| Compound | Space group | System | experimental value | Method | Remark | Result |
|---|---|---|---|---|---|---|
| MoReS<sub>2</sub>Se<sub>2</sub> | Cm | -1.6% uniaxial deformation along [010] | - | DFT-LDA | - | near-Fermi-level density of states (DOS, window half-width ≈ 0.4 eV) 0.376 states/eV per atom |
| ordered Mg<sub>0.5</sub>Cd<sub>0.5</sub>F<sub>2</sub> | Cmmm | (010) plane strained biaxially by -3% | - | HSE | - | calculated band-gap energy 6.68 eV |
| Cd<sub>2</sub>InN (cadmium indium nitride) | Cmcm | - | - | DFT-LDA | doubtful: it relaxed to a cell whose proportions differ from the given one's by over 8% | formation energy 0.17 eV per atom |
| FeCrO<sub>4</sub> (iron chromium oxide) | - | atomically thin sheet, uniaxial strain of -3% in the sheet plane, transverse to the shortest primitive vector | - | GGA-PBE | - | total magnetic moment per atom 0.73 μB per atom |
| HfPtSi | F-43m | - | - | GGA-PBEsol | - | direction-averaged hole mass m<sub>h</sub> (harmonic mean) 0.423 mₑ |
| WC-type VN | P-6m2 | - | - | DFT-LDA | doubtful | near-Fermi-level density of states (DOS, window half-width ≈ 0.2 eV) 0.160 states/eV per atom |
| Sn<sub>3</sub>Se<sub>4</sub>S<sub>2</sub> | - | atomically thin sheet, uniaxial strain of +2% in the sheet plane, transverse to the shortest primitive vector | - | GLLB-SC | - | effective mass of electrons 0.36 mₑ |
| RuIrNiSi<sub>6</sub> (ruthenium iridium nickel silicide) | P3m1 | - | - | vdW-DF-C09 | - | average volume per atom 14.7 Å3/atom |
| Fe-Pt-Ni compound Fe<sub>3</sub>Pt<sub>2</sub>Ni<sub>3</sub> | Pmmm | (010) plane strained biaxially by -0.5% | - | GGA-PBEsol | - | a-axis length 3.614 Å; cell length b 3.684 Å; lattice constant c 7.194 Å; theoretical density 12.72 g/cm^3; mean nearest-neighbor separation 2.548 Å; shortest Pt nearest-neighbour distance 2.543 Å |
| ordered In<sub>0.125</sub>Ga<sub>0.625</sub>Sc<sub>0.25</sub>N | P-42m | - | - | DFT-LDA | - | calculated smallest direct gap 2.145 eV |
| PdCoSn<sub>2</sub>Sb<sub>4</sub> (palladium cobalt tin antimonide) | C2/m | - | - | GGA-PBE | - | formation energy -0.17 eV per atom |
| ordered PtS<sub>0.75</sub>Se<sub>1.25</sub> | P3m1 | ordered P3m1 structure with 38% unlike-atom pairs | - | optB88-vdW | doubtful: it includes the strain energy of another functional's geometry | energy relative to the P3m1 ordering with 25% unlike pairs 1.014 meV/atom |
| ordered Si<sub>0.5</sub>Sn<sub>0.5</sub> | Cm | under uniaxial strain of -3% in the [010] direction, other dimensions fixed | - | SevenNet-l3i5 (machine-learned potential) | - | strain energy 7.509 meV/atom; uniaxial stress (tension positive) -2.994 GPa |
| trigonal Te | P3121 | +2% biaxial strain in the (0001) plane | unstrained Te (hexagonal (trigonal) tellurium, P3121): highest zone-centre phonon 141.1 cm⁻¹ (Raman) | PBE+D3(BJ) | without LO-TO splitting | highest optical phonon frequency at Γ 129 cm-1 |
| HfZrN (hafnium zirconium nitride) | Cmmm | - | - | MACE-MPA-0 (machine-learned potential) | without LO-TO splitting | highest optical phonon frequency at Γ 477 cm-1 |
| HfZr<sub>2</sub>S<sub>3</sub>Se<sub>3</sub> | P3m1 | -1.5% uniaxial deformation along [11-20] | - | HSE | - | calculated smallest direct gap 1.890 eV |
| Rb<sub>2</sub>S<sub>3</sub> (rubidium sulfide) | Cmc2<sub>1</sub> | - | - | HSE | - | calculated smallest direct gap 2.427 eV |
| Na-In-Sn compound Na<sub>2</sub>InSn | P6<sub>3</sub>/mmc | - | - | GGA-PBE | - | average volume per atom 29.8 Å3/atom |
| Al<sub>3</sub>PN<sub>2</sub> | Cmc2<sub>1</sub> | -3% uniaxial deformation along [001] | - | GGA-PBE | - | a-axis length 10.28 Å; cell length b 5.832 Å; lattice constant c 5.211 Å; theoretical density 2.975 g/cm^3; mean nearest-neighbor separation 1.984 Å; shortest N nearest-neighbour distance 1.903 Å |
| SrNbO<sub>2</sub>Se | P4/mmm | P = 10 GPa | - | PET-MAD-S 1.6 (machine-learned potential) | - | average volume per atom 16.3 Å3/atom |
| ordered Ba<sub>0.5</sub>Sr<sub>0.5</sub>Zr<sub>0.5</sub>Ti<sub>0.5</sub>O<sub>3</sub> | Pmmm | P = 6 GPa | - | GGA-PBE | - | direction-averaged hole mass m<sub>h</sub> (harmonic mean) 1.249 mₑ |
| Li<sub>2</sub>MgGeO<sub>4</sub> | C2/m | - | - | SevenNet-l3i5 (machine-learned potential) | - | bulk modulus B 110 GPa |
| AsTe | Fm-3m | (001) plane strained biaxially by -0.5% | - | rev-vdW-DF2 | - | average volume per atom 26.5 Å3/atom |
| ordered ZnS<sub>0.75</sub>Se<sub>0.25</sub> | P3m1 | P = 4.5 GPa | - | GGA-PBEsol | - | volumetric change -5.206 % |